{"compound": "hexagonal close-packed Al", "system": "ε_[0001] = -0.8%, uniaxial", "method": "hybrid DFT (HSE06)", "remark": "doubtful: the k-mesh, or the interpolation on it, may be too coarse", "volume per atom [Å³/atom]": 16.4, "expt.": "unstrained Al (Fm-3m): volume 16.60 Å³/atom (diffraction)"}
{"compound": "KInF3 (potassium indium fluoride)", "space_group": "No. 146", "method": "DFT (PBEsol)", "volume per atom [Å³/atom]": 18.7}
{"compound": "La2SbSe", "space_group": "No. 74", "method": "DFT (PBEsol)", "volume per atom [Å³/atom]": 30.5}
{"compound": "eta-AuSn4", "space_group": "No. 68", "system": "ε_[010] = +1%, uniaxial", "method": "DFT (PBEsol)", "volume per atom [Å³/atom]": 25.0, "expt.": "unstrained AuSn4 (Aea2): volume 24.84 Å³/atom (diffraction)"}
{"compound": "Ru7Pt", "space_group": "Fmm2", "system": "-2% uniaxial strain along [010]", "method": "GFN1-xTB (tight binding)", "volume per atom [Å³/atom]": 14.4}
{"compound": "Cu9Zn2Ge (copper zinc germanide)", "space_group": "No. 123", "method": "hybrid DFT (HSE06)", "volume per atom [Å³/atom]": 12.6}
{"compound": "GdNiPb2", "space_group": "P4/nmm", "method": "DFT (PBEsol)", "volume per atom [Å³/atom]": 22.9}
{"compound": "ScPt5As (scandium platinum arsenide)", "space_group": "No. 123", "method": "DFT (r2SCAN)", "volume per atom [Å³/atom]": 16.2}
{"compound": "MgCu2ZnO4", "space_group": "Pmm2", "system": "Pmm2 order with 100% unlike pairs", "method": "SevenNet-l3i5 (machine-learned potential)", "volume per atom [Å³/atom]": 11.2}
{"compound": "Zr5Al3 intermetallic", "space_group": "No. 140", "method": "EAM (force field)", "volume per atom [Å³/atom]": 21.5}
{"compound": "Zr5GaGe2 (zirconium gallium germanide)", "space_group": "No. 140", "method": "DFT (PBEsol)", "volume per atom [Å³/atom]": 19.1}
{"compound": "InGaP2", "space_group": "P3m1", "method": "GFN1-xTB (tight binding)", "volume per atom [Å³/atom]": 24.1}
{"compound": "Ba3CaAg4Se2Te2F4", "space_group": "No. 107", "system": "(001) in-plane biaxial strain of +2.4%", "method": "DFT (r2SCAN)", "volume per atom [Å³/atom]": 23.1}
{"compound": "CaCdNb4O12 (calcium cadmium niobium oxide)", "space_group": "No. 12", "system": "ε_[010] = -1.5%, uniaxial", "method": "DFT (r2SCAN)", "volume per atom [Å³/atom]": 13.0}
{"compound": "RuCrCoGa intermetallic", "space_group": "No. 216", "method": "DFT-LDA", "volume per atom [Å³/atom]": 11.8}
{"compound": "Ti4NiAg", "space_group": "P4/mmm", "system": "+2% biaxial strain in the (110) plane", "method": "r²SCAN+rVV10", "volume per atom [Å³/atom]": 15.9}
{"compound": "α-O", "space_group": "C2/m", "method": "rVV10", "volume per atom [Å³/atom]": 17.3}
{"compound": "C5H6N2O4", "space_group": "P-1", "system": "at 6 GPa", "method": "HSE06+D3", "volume per atom [Å³/atom]": 7.7, "expt.": "C5H6N2O4 (P-1) at ambient pressure: volume 9.88 Å³/atom (293 K, diffraction)"}
{"compound": "L21 TiRu2Si", "system": "ε_[110] = +1%, uniaxial", "method": "LAK", "volume per atom [Å³/atom]": 13.7}
{"compound": "ZrPt7", "space_group": "Fm-3m", "system": "+1.5% uniaxial strain along [111]", "method": "DFT (PBEsol)", "volume per atom [Å³/atom]": 15.6}
{"compound": "Sr4In2Au6Sn3Ge5", "space_group": "No. 42", "method": "hybrid DFT (HSE06)", "volume per atom [Å³/atom]": 23.5}
{"compound": "MgBe2Zn2S5 (magnesium beryllium zinc sulfide)", "space_group": "No. 160", "system": "ordered R3m structure with 30% unlike-atom pairs", "method": "DFT (r2SCAN)", "volume per atom [Å³/atom]": 18.1}
{"compound": "Cd5MgTe5S", "space_group": "No. 8", "method": "PET-OMat-S+D3(BJ) (machine-learned potential)", "volume per atom [Å³/atom]": 26.1}
{"compound": "ScNb2O6 (scandium niobium oxide)", "space_group": "No. 4", "method": "DFT (PBEsol)", "volume per atom [Å³/atom]": 11.8}